Computed values

monoclinic Ni4CoO8 (space group C2/m) / r2SCAN+U / volume 10.0 Å³ per atom
tetragonal La2Rh3PdSb4 (space group P-4m2) / DFT-r2SCAN / volume 22.1 Å³ per atom
tetragonal Sr2Zn3InGa4 (space group P-4m2) / DFT-r2SCAN / volume 21.1 Å³ per atom
Y3Ir2PdAl3 (space group P-62m) / DFT-r2SCAN / volume 19.3 Å³ per atom
orthorhombic Ho2CuB8O16 (space group Pbam) / r2SCAN+U / volume 9.7 Å³ per atom [experiment: volume 9.81 Å³/atom (diffraction)]
trigonal Y2Pt4GaAl (space group P-3m1) / DFT-r2SCAN / volume 18.6 Å³ per atom
monoclinic Tb(SeO3)F (space group P2_1/m) / DFT-r2SCAN / volume 16.9 Å³ per atom
hexagonal Y4C2BiSb (space group P-6m2) / DFT-r2SCAN / volume 22.5 Å³ per atom
orthorhombic C2H6AlCl3Te (space group Pbcm) / r2SCAN+rVV10 / volume 16.0 Å³ per atom [experiment: volume 16.57 Å³/atom (100 K, diffraction)]
tetragonal Au2CuIn (space group I-4m2) / DFT-r2SCAN / volume 16.9 Å³ per atom
rhombohedral Na2CdNiCl6 (space group R3) / r2SCAN+U / volume 22.6 Å³ per atom
monoclinic Au2Ga2SeS3 (space group C2) / DFT-r2SCAN / volume 22.4 Å³ per atom
Au4Zn2Ga (space group Cmcm) / DFT-r2SCAN / volume 16.8 Å³ per atom
Rh(NH3)3Cl3 (space group P21/m) / r2SCAN+rVV10 / volume 10.6 Å³ per atom [experiment: volume 11.19 Å³/atom (300 K, diffraction)]
triclinic KRhAs2O7 (space group P-1) / DFT-r2SCAN / volume 14.0 Å³ per atom
tetragonal Pd8Zn (space group I4/mmm) / DFT-r2SCAN / volume 14.7 Å³ per atom
monoclinic La4Si7 (space group C2/m) / DFT-r2SCAN / volume 23.3 Å³ per atom
orthorhombic Dy2Tl (space group Pmmn) / DFT-r2SCAN / volume 27.8 Å³ per atom [experiment: Dy2Tl (P63/mmc): volume 26.98 Å³/atom (diffraction)]
monoclinic ZnMnCl4 (space group P2/m) / r2SCAN+U+rVV10 / volume 21.9 Å³ per atom
orthorhombic NbNi2B4 (space group Immm) / DFT-r2SCAN / volume 8.6 Å³ per atom
hexagonal LaNi3PdB (space group P6/mmm) / DFT-r2SCAN / volume 13.8 Å³ per atom
orthorhombic RbCeAgSe3 (space group Cmcm) / r2SCAN+rVV10 / volume 28.6 Å³ per atom
orthorhombic Rb2Zn3SiP4 (space group C222) / DFT-r2SCAN / volume 22.5 Å³ per atom
tetragonal BaCaAu5Si2 (space group P4/mmm) / DFT-r2SCAN / volume 24.2 Å³ per atom